Calculated properties

| crystal | space group | functional | ΔEf [eV/atom] | experiment |
|---|---|---|---|---|
| monoclinic Ta2Al3 | No. 12 | DFT-r2SCAN | -0.27 | Ta2Al3 (phase not stated): formation enthalpy -94.6 kJ/mol (298 K, Knudsen effusion mass spectrometry) |
| ZnMnSi2O6 | C2/c | r2SCAN+rVV10 | -2.57 | - |
| LiDyO2 | P21/c | DFT-r2SCAN | -3.19 | - |
| monoclinic SrPt4P6 | No. 15 | r2SCAN+rVV10 | -0.92 | - |
| rhombohedral Sc3AsTe2 | No. 166 | r2SCAN+rVV10 | -1.49 | - |
| monoclinic Tl2Re3Se6 | No. 15 | r2SCAN+rVV10 | -0.49 | - |
| hexagonal Mg2Co3Si | No. 194 | DFT-r2SCAN | -0.20 | - |
| orthorhombic GdRhIn2 | No. 63 | DFT-r2SCAN | -0.71 | - |
| tetragonal La2Te | No. 139 | r2SCAN+rVV10 | -1.24 | - |
| monoclinic V2O3(OH)2 | No. 12 | r2SCAN+rVV10 | -2.09 | - |
| cubic perovskite PbTiO3 | - | B3LYP | -2.47 | PbTiO3 (P4mm): formation enthalpy -1191 kJ/mol (single crystal, 298 K, Knudsen effusion mass spectrometry with DSC heat capacities) |
| trigonal BiSnTe3 | No. 162 | r2SCAN+rVV10 | -0.21 | - |